Calculated properties

crystal; symmetry; case; method; remark; result; observed
CsCl-type FeTi(110); -; 8.2-Å-thick slab; DFT-LDA; doubtful: it includes the strain energy of another functional's geometry; surface energy 3.00 J/m2; -
Pt₄S₅Se₃; -; ultrathin sheet; HSE06@PBE; doubtful; electron affinity χ 4.21 eV; -
LaGaSc2O6; R3; neutral Sc vacancy (site 2 of 2), 40-atom cell, from the pure elements; r2SCAN meta-GGA; doubtful: it includes the strain energy of another functional's geometry; defect formation energy 13.75 eV; -
GaInNSb(112̄0); P3m1, #156; 5.8-Å-thick slab; GGA-PBEsol; -; "average nearest-neighbor distance 2.129 Å; separation of the film's two opposite outermost atomic planes 4.907 Å; min. internuclear distance 1.849 Å"; -
GaN (gallium(III) nitride); -; (101̄0) surface slab, t ≈ 11 Å, outermost Ga atoms replaced with Al; GGA-PBEsol; -; ionisation energy 5.52 eV; -
Mg₂Zn(101̄0); P6̄2m, #189; 9.3-Å-thick slab; GGA-PBE; -; "average nearest-neighbor distance 2.801 Å; separation of the film's two opposite outermost atomic planes 7.873 Å; min. internuclear distance 2.716 Å"; -
MoN₂W(110); Pmm2, #25; 5.0-Å-thick slab; r2SCAN meta-GGA; -; electronic density of states near the Fermi level (within about 0.2 eV) 0.512 states/eV per atom; -
alpha-ThSi2-type strontium disilicide(110); -; 4.7-Å-thick slab; r2SCAN+D4; doubtful: it includes the strain energy of another functional's geometry; surface energy 0.74 J/m2; -
CoLa₂Ni; R3m, #160; -; GGA-PBEsol; doubtful: it includes the strain energy of another functional's geometry; E_form -0.08 eV atom⁻¹; -
B2AsSb; R3m; -; r2SCAN+rVV10; doubtful: the k-points may have missed a band edge, or a crossing of bands; "calculated largest eigenvalue gap in the neighborhood of the Fermi level 0.862 eV; calculated HOMO-LUMO energy gap ΔEHL 0.862 eV"; -
MoSSe; P3̄m1, #164; ultrathin sheet, 3 layers thick; r2SCAN+D3(BJ); doubtful; ionisation energy 4.84 eV; -
CoPtSi4; C2/m; -; PET-OMat-S (machine-learned potential); -; atomic volume 14.5 Å3/atom; -
Cu₄RbS₃; P4/mmm, #123; sulfur-site tellurium (8-fold site), 1/12 substitution; GGA-PBE; doubtful: it includes the strain energy of another functional's geometry; energy of substitution 0.82 eV; -
cubic barium dichloride(110); Fm3̄m, #225; 10.3-Å-thick slab; PET-OMAD-S (machine-learned potential); -; surface energy 0.26 J/m2; -
wurtzite cadmium(II) telluride(101̄0); P6₃mc, #186; 4.0-Å-thick slab; HSE06@PBE; -; calculated direct gap Eg,dir 2.371 eV; CdTe (P63mc): band gap 1.47 eV (film, UV-Vis absorption)
Ge₃HfS₂Se₆; -; ultrathin sheet; GGA-PBE; -; work function Φ 5.81 eV; -
AsBeGeP(112̄0); R3m, #160; 7.6-Å-thick slab; GGA-PBE; -; ionisation energy 5.11 eV; -
Al₆GaSb₇; I4̄m2, #119; neutral native aluminum interstitial, periodic cell with 28 atoms; GGA-PBEsol; doubtful; "net spin magnetic moment per cell 0.361 Bohr magnetons; largest atomic spin magnetic moment 0.037 Bohr magnetons"; -
MnCo2Ge; Fm-3m; neutral Ge vacancy, 32-atom cell; GGA-PBEsol; -; "electronic density of states near the Fermi level (within about 0.4 eV) 0.554 states/eV per atom; spin polarisation in the vicinity of the Fermi level 59.50 %; net spin magnetic moment per cell 36.34 Bohr magnetons; largest atomic spin magnetic moment 2.840 Bohr magnetons"; -
ZrGeO4; I41/a; -; HSE06@PBE; -; calculated VBM–CBM gap 5.98 eV; -
ScSi₂V; Pmc2₁, #26; -; PET-OMat-S (machine-learned potential); -; E_form -0.53 eV atom⁻¹; -
AsNb₂P; Imm2, #44; -; PET-MAD-S 1.6 (machine-learned potential); -; lowest optical phonon frequency at Γ (imaginary shown as negative) 158.1 cm^-1; -
Mg₂S₃Te₃Zn₄; Cm, #8; -; HSE06 hybrid DFT; doubtful: it includes the strain energy of another functional's geometry; Mg₂STe–Zn₂STe mixing energy (P3m1 endmembers as reference) 5.474 meV per atom; -
MgO₂Zn(110); P4/mmm, #123; 6.4-Å-thick slab; PBE0@PBE; doubtful: the step to a band edge, which was taken from another method's bands, may not hold here; calculated VBM–CBM gap 3.53 eV; Mg0.5Zn0.5O (alloy): band gap 4.5 eV (film, metastable solid solution)
In3Al2P5; R3m; (11-20) surface, 4.0 Å film; GGA-PBEsol; -; electron affinity χ 3.75 eV; -
AlGaN₃Sc(110); I4mm, #107; 4.3-Å-thick slab; DFT-LDA; -; ionisation energy 4.46 eV; -
BiMg₂Rb₂Sb; P4mm, #99; magnesium-site silver, 1/8 substitution; GGA-PBE; -; "lattice parameter along the a axis 4.934 Å; c-axis lattice parameter 8.787 Å; mean distance between the dopant and its 4 nearest neighbours 3.017 Å; relative change in volume per atom -0.674 %"; -
MoO₄Ta(001); P2₁/c, #14; 7.4-Å-thick slab; GGA-PBE; -; work function Φ 4.99 eV; -
HfSn; -; (11-20) film, about 8 Å thick; GGA-PBE; -; electronic density of states near the Fermi level (within about 0.2 eV) 0.516 states/eV per atom; -
In2GaAl2Sb5; Cm; -; PET-OMat-S+D3(BJ) (machine-learned potential); -; compression modulus 47 GPa; -
AgCd₄Cu₇; Amm2, #38; -; PET-OMat-S (machine-learned potential); -; atomic volume 15.4 Å3/atom; -
PdS₄Se₂Ta₂; -; ultrathin sheet; GGA-PBEsol; -; electronic density of states near the Fermi level (within about 0.4 eV) 0.177 states/eV per atom; -